PbSn2Si in P2_1/m, fixed Sn2GeSi cell
functional: optB86b-vdW
DOS near E_F (about ±0.2 eV): 0.383 states/eV per atom

MnCaF4 in I4/mcm, +2.4% (001) biaxial strain, out-of-plane dimension fixed
functional: DFT (PBE)
lowest ω_opt(Γ) (< 0 if imaginary): -73.48 1/cm

Mo4SSe7 in P3m1, +0.8% biaxial strain in the (0001) plane
functional: PBE+D3(BJ)
remark: doubtful
conduction-band effective mass: 0.71 m_0

Sn2Li2C3 in R3m, +0.8% biaxial strain parallel to (0001)
functional: DFT (PBE)
DOS near E_F (about ±0.2 eV): 0.358 states/eV per atom
E(ε) − E(0): 1.226 meV/atom
⟨σ_∥⟩ (tension positive): 1.486 GPa

high-temperature hexagonal CsCuCl3 in P63/mmc, at 3 GPa
functional: r2SCAN+rVV10
magnetic moment: 0.20 μB per atom

scandium(III) telluride (Sc2Te3), sheet, +2% uniaxial strain along the shortest lattice vector
functional: DFT (PBE)
lowest ω_opt(Γ) (< 0 if imaginary): 44.23 1/cm

Sn2CdZnO6 in R3
functional: DFT (PBE)
hole conductivity effective mass (directional harmonic mean): 2.627 m_0

ordered Ga0.6Al0.4N in I-4m2
functional: DFT (PBE)
mean atomic volume: 11.3 Å3/atom

MnCuRbS2 in I-4m2, +0.5% biaxial strain parallel to (100)
functional: DFT (PBEsol)
conduction-band effective mass: 0.86 m_0

RuO4 in P-43n
functional: rev-vdW-DF2
calculated minimum vertical band gap: 2.348 eV

HfTaN2 in P-6m2
functional: DFT (PBEsol)
mean atomic volume: 10.8 Å3/atom

Cu2GaAlO4 in P2/m
functional: SevenNet-0 (machine-learned potential)
mean atomic volume: 10.8 Å3/atom

PdLi2 in P6/mmm
functional: PET-MAD-S 1.6 (machine-learned potential)
lowest ω_opt(Γ) (< 0 if imaginary): -127.0 1/cm

SbGaNP in Pm, -0.75% uniaxial strain along [001]
functional: MACE-MPA-0 (machine-learned potential)
E(ε) − E(0): 0.150 meV/atom
σ_uniaxial (tensile > 0): -0.319 GPa

InSbS3 in R3m
functional: DFT-LDA
remark: without LO-TO splitting
ω_max(Γ): 292 1/cm

PbSrCrBiSe6 in F-43m
functional: DFT (PBE)
DOS near E_F (about ±0.2 eV): 0.829 states/eV per atom
spin polarization near E_F: 44.12 %
largest local magnetic moment (spin contribution): 2.575 μB

ordered Ta1.5Nb0.5O5 in Amm2, -3.6% biaxial strain parallel to (001)
functional: r2SCAN meta-GGA
calculated minimum vertical band gap: 3.568 eV

LuFeCrO4 in R3m, +1.2% uniaxial strain along [0001]
functional: DFT (PBE)
magnetic moment: 1.07 μB per atom

rock-salt zirconium nitride
functional: DFT (PBE)
elastic constant C44: 117.7 GPa
isotropic Poisson ratio (VRH): 0.254
longitudinal sound speed in the polycrystalline material: 7.926 km s⁻¹
polycrystalline shear wave velocity: 4.555 km s⁻¹
θ_D from elastic constants: 656.0 K
experiment: C44 = 138 GPa (rock salt), Poisson's ratio = 0.26, Debye temperature = 515 K (calorimetric, heat capacity)

GeSiO4 in I-4
functional: DFT (PBE)
remark: doubtful
hole conductivity effective mass (directional harmonic mean): 5.347 m_0

WPb2O5 in C2/m
functional: DFT-LDA
calculated minimum vertical band gap: 3.017 eV
experiment: WPb2O5 (C2/c): band gap = 3.4 eV (powder, UV/Vis reflectance edge)

PtPd3SiGe3 in Pm, +2% biaxial strain in the (001) plane
functional: DFT (PBE)
mean atomic volume: 16.6 Å3/atom

Sn2Ge2P2IBr, sheet, +0.75% equibiaxial in-plane strain
functional: PET-OMAD-S (machine-learned potential)
E(ε) − E(0): 0.630 meV/atom
mean in-plane stress (σ_xx + σ_yy)/2 (negative in compression): 0.595 N/m

MoNi in R-3m
functional: DFT (PBEsol)
calculated density: 9.854 g cm⁻³
mean NN distance: 2.640 Å
a-axis length: 2.640 Å
unit-cell parameter c: 12.95 Å
average Ni-site bond length (12 nearest neighbors): 2.641 Å

Fe3SSe2 in P4/nmm
functional: DFT-LDA
DOS near E_F (about ±0.4 eV): 0.718 states/eV per atom
largest local magnetic moment (spin contribution): 0.001 μB

Ba3Zr2O7 in I4/mmm
functional: rigid-ion Morse (force field)
elastic constant C44: 39.10 GPa
isotropic Poisson ratio (VRH): 0.282
longitudinal sound speed in the polycrystalline material: 6.020 km s⁻¹
polycrystalline shear wave velocity: 3.315 km s⁻¹
θ_D from elastic constants: 435.6 K

Sn2ZnMgO6 in R3
functional: MACE-MPA-0 (machine-learned potential)
shear modulus (VRH average): 78.29 GPa
polycrystalline Young's modulus (Hill): 203.1 GPa
elastic constant C11: 286.5 GPa
elastic constant C12: 125.4 GPa
elastic constant C13: 107.7 GPa
elastic constant C33: 251.6 GPa

Hf2ZrTiSi4 in Pm, +1.5% biaxial strain in the (100) plane
functional: PET-OMAD-S (machine-learned potential)
mean atomic volume: 16.7 Å3/atom

NbTaAg2O6 in R3, P = 6 GPa
functional: DFT (PBE)
calculated E_gap: 1.73 eV

ordered Cd0.5Zn0.5S in P3m1, -1.2% uniaxial deformation along [1-100]
functional: HSE06@PBE
calculated E_gap: 2.42 eV

Ti2CN in P4/mmm, +1% uniaxial deformation along [100]
functional: GFN1-xTB (tight binding)
E(ε) − E(0): 1.062 meV/atom
σ_uniaxial (tensile > 0): 3.113 GPa

sodium thioantimonate (Na3SbS4) in P-42_1c, P = 3 GPa
functional: PET-OMat-S+D3(BJ) (machine-learned potential)
mean atomic volume: 20.1 Å3/atom